cubic Br6 Cs2 Ta1 (Fm-3m) by DFT (r2SCAN) -> volume 35 Å3/atom
trigonal C1 Ge5 (P-3m1), arsenic dopant on a germanium site (site 4 of 5), 1 in 40 by DFT (r2SCAN) -> lattice parameter a 3.793 Å, c-axis length 18.58 Å, average of the 4 shortest interatomic distances from the doping site 2.446 Å, per-atom volume change ΔV/V0 0.560 %
monoclinic In8 N3 Sb5 (Cm) by SOGGA -> DOS within ~0.4 eV of EF 0.236 states/eV per atom
Ba2Nb2O7 (C2/m), (110) surface, 6.2 Å film by hybrid DFT (HSE06) -> ionization potential (IP) 7.0 eV
hexagonal Co3 Zn1 (11-20) (P-6m2), 5.0 Å film by DFT (PBEsol) (remark: doubtful) -> spin polarisation in the vicinity of the Fermi level -69.81 %
trigonal Pb2 S1 Se2 Sn1 (11-20) (P-3m1), 8.5 Å film by DFT (r2SCAN) -> ionization potential (IP) 4.5 eV
Ca2Rh3CuSb4 (C222), Na substituting for Ca, 1 in 6 by r2SCAN+SOC -> DOS within ~0.4 eV of EF 0.517 states/eV per atom
beta-GaSe (P63/mmc) by vdW-DF -> computed widest band gap in the vicinity of the Fermi level 1.116 eV, computed occupied-unoccupied gap 1.116 eV [measured: band gap = 2.0 eV]
tetragonal Co1 Ni2 (I41/amd) by PET-OMat-S (machine-learned potential) -> Voigt–Reuss–Hill shear modulus 95.90 GPa, Hill-averaged Young's modulus 245.9 GPa, elastic stiffness c11 265.4 GPa, elastic stiffness c12 141.6 GPa, elastic stiffness c13 153.2 GPa, elastic stiffness c33 267.1 GPa
tetragonal Cu2 Hg1 S4 Sn1 (I-42m), nickel dopant on a mercury site, 1 in 4 by DFT (PBEsol) (remark: doubtful: the moment doesn't fit the electron count, so bands are partly filled on this k-mesh) -> computed occupied-unoccupied gap 0.000 eV
La2PbI2 (R-3m), neutral La vacancy, 35-atom cell, from the pure elements by PET-OMat-S+D3(BJ) (machine-learned potential) -> defect formation energy 3.6 eV
orthorhombic Cs1 Ga1 P1 (Immm) by DFT-LDA -> DOS within ~0.4 eV of EF 0.226 states/eV per atom